Cd2ZnCl6 (space group C2/m), +1.6% biaxial strain in the (010) plane, other dimensions held by GLLB-SC -> electron effective mass m* 0.46 m0
LuNi5 (space group P6/mmm) by DFT (LDA) -> magnetic moment 0.00 μB/atom
Li4ZnGeO4 (space group C2/m) by DFT-PBEsol -> volume per atom 10.1 Å3/atom
CuSn3O4 (space group P4mm) by DFT (LDA) -> volume per atom 15.5 Å3/atom
AgFeNiAl (space group F-43m) by DFT (LDA) -> magnetic moment 0.75 μB/atom
MgAgAs-type LuAuSn by DFT-PBE -> N(E) within ~0.2 eV of E_F 0.077 states/eV per atom
Si5C3 (space group P-43m) by PET-OMAD-S (machine-learned potential) -> volume per atom 12.5 Å3/atom
zinc metasilicate ilmenite by DFT-PBE -> volume per atom 9.3 Å3/atom; vs experimental value: ZnSiO3 (C2/c): volume = 11.05 Å³/atom (diffraction)
ordered Cd0.5Zn0.5S0.75Se0.25 (space group P3m1) by DFT-PBE -> volume per atom 23.9 Å3/atom
half-Heusler TiPtGe (space group F-43m) by DFT-PBE -> wavenumber of the lowest-lying optical phonon at the Brillouin zone centre (negative if imaginary) 192.3 1/cm
Fe4Co3Ni (space group Cmmm) by MACE-MPA-0 (machine-learned potential) -> G_VRH 87.67 GPa, Young's modulus (Voigt–Reuss–Hill average) 228.9 GPa, VRH Poisson's ratio 0.305, polycrystalline longitudinal sound velocity 6.194 km s⁻¹, isotropic aggregate V_S 3.279 km s⁻¹, Debye temperature from elastic constants 480.9 K
Ni2Au2CdGe (space group P-6m2) by PET-OMat-S (machine-learned potential) -> volume per atom 15.5 Å3/atom
YSc3InN5 (space group R3m) by DFT (r2SCAN) (remark: doubtful: it includes the strain energy of another functional's geometry) -> E_form -1.68 eV atom⁻¹
RuCoSi2 (space group P4/mmm) by BLYP (remark: doubtful: it includes the strain energy of another functional's geometry) -> E_form -0.10 eV atom⁻¹
RuPt2Ni (space group P4/mmm) by DFT-PBEsol -> wavenumber of the lowest-lying optical phonon at the Brillouin zone centre (negative if imaginary) 115.7 1/cm
Sr2Fe2O5 (space group Cc) by PBE+U -> volume per atom 14.0 Å3/atom; vs experimental value: Sr2Fe2O5 (Ima2): volume = 13.57 Å³/atom (diffraction)